Computed values

## wurtzite ZnO in P63mc, (10-10) surface, 5.7 Å film
PBE0@PBE results
computed E_gap: 3.70 eV
experiment: bulk ZnO (P63mc): band gap = 3.2 eV (300 K)

## Cs2TeCl6 in Fm-3m, (111) surface, 11.6 Å film
PBE results
remark: doubtful: it includes the strain energy of another functional's geometry
surface energy σ: 0.01 J/m2

## TiSnF8 in Cmmm
PBE0 results
computed E_gap: 6.57 eV

## chalcopyrite CdGeAs2 in I-42d, (110) surface, 16.8 Å film
r²SCAN+D3(BJ)-ATM results
valence band maximum below the vacuum level: 5.19 eV

## PtSnSe₄ in #10, 2D sheet, 1 layer
PET-OMAD-S (machine-learned potential) results
remark: doubtful: it includes the strain energy of another functional's geometry
ΔE_f: -0.37 eV per atom

## ScGeBiTe₄ in #160, 2D sheet, 1 layer
LDA results
remark: doubtful
EA: 4.94 eV

## BiSbSTe2 in R3m, sheet, 1 layer
revPBE+D3 results
ΔE_f: -0.12 eV per atom

## α-platinum dioxide in #164, 2D sheet, 1 layer
HSE03 results
computed E_gap: 3.12 eV
experiment: PtO2 (P-3m1): band gap = 1.8 eV (nanostructure, quoted from Jin et al.)

## (100)-oriented Ni₄MoV surface in #12, 4.2 Å film
PBE results
average DOS within approximately ±0.2 eV of the Fermi level: 1.198 states/eV per atom

## (100)-oriented NiTiGe₂ surface in #31, 5.8 Å film
optB88-vdW results
workfunction: 4.46 eV

## CaSiTe₃ in #160
optB88-vdW results
ΔE_f: -0.43 eV per atom

## (001)-oriented Bi₂In₂Ni₃ surface in #12, 15.4 Å film
PBEsol results
workfunction: 3.97 eV

## ScSbSe₂Te in #160
PET-OMat-S+D3(BJ) (machine-learned potential) results
B_0: 45 GPa

## Sn₂SSe in #31
HSE06 results
computed E_gap: 1.15 eV

## (112̄0)-oriented AlB2-type titanium diboride surface in #191, 7.5 Å film
PBEsol results
computed E_gap: 0.00 eV
experiment: bulk TiB2 (P6/mmm): band gap = 0 eV (a metal, no gap)

## LuRbO₂ in #166
PBE results
computed maximum gap around the Fermi energy: 3.322 eV
computed ε(lowest unoccupied) − ε(highest occupied): 3.322 eV

## (111)-oriented Ti₂Ni surface in #225, 6.7 Å film
PBEsol results
surface energy σ: 1.62 J/m2

## B4P3N, sheet
GFN1-xTB (tight binding) results
maximum zone-centre vibrational frequency of the computational cell: 1073 1/cm

## Ti₃NbSi₄ in #47, v_Si⁰ (site 2 of 2), 32-atom cell, from the pure elements
SevenNet-l3i5 (machine-learned potential) results
E_form: 1.24 eV

## Ga₂In₂SSe₃ in #156, Br_S, 1 in 4
LDA results
remark: doubtful: the moment doesn't fit the electron count, so bands are partly filled on this k-mesh
computed ε(lowest unoccupied) − ε(highest occupied): 0.000 eV

## In₂Sc₃N₅ in #12
PBE results
effective mass of electrons: 0.48 m0

## Zr₄Se₄TeS₃, 2D sheet
PBEsol results
remark: doubtful
valence band maximum below the vacuum level: 5.53 eV

## AlPt, slab model of the (001) surface, about 7 Å thick
LDA results
workfunction: 4.82 eV

## Ta₂GeSi₃ in #5
PBEsol results
computed E_gap: 0.00 eV
experiment: TaGe0.5Si1.5 (alloy): band gap = 0 eV (metallic, no gap)

## (100)-oriented HInO₂ surface in #31, 6.6 Å film
HSE06@PBE results
computed E_gap: 3.39 eV
experiment: HInO2 (Pmn21): optical gap = 3.7 eV (at an unstated temperature, by diffuse reflectance, on a powder)

## ScInO₃ in #155
SevenNet-l3i5 (machine-learned potential) results
ΔE_f: -2.53 eV per atom

## Sc₃YO₆ in #146
PBEsol results
average electronic part of the relative permittivity: 4.585
long-wavelength refractive index n_∞ averaged over polarisation directions: 2.141
birefringence Δn (n_e − n_o): -0.119

## wurtzite BP in P63mc, (10-10) surface, 11.1 Å film
PBE results
surface energy σ: 1.46 J/m2

## Mo₄ZrHf in #216
PBE results
average DOS within approximately ±0.4 eV of the Fermi level: 0.626 states/eV per atom

## (100)-oriented Pb₅Se₄Te surface in #12, 6.3 Å film
HSE06@PBE results
valence band maximum below the vacuum level: 4.98 eV

## InTeI in P21/c
PET-OMat-S+D3(BJ) (machine-learned potential) results
volume: 35.3 Å3/atom
experiment: volume = 38.96 Å³/atom (diffraction)

## (010)-oriented silicon carbide surface in #8, 4.3 Å film
PBEsol results
surface energy σ: 1.10 J/m2
experiment: SiC (hexagonal, P63mc): mean surface energy = 3 J/m²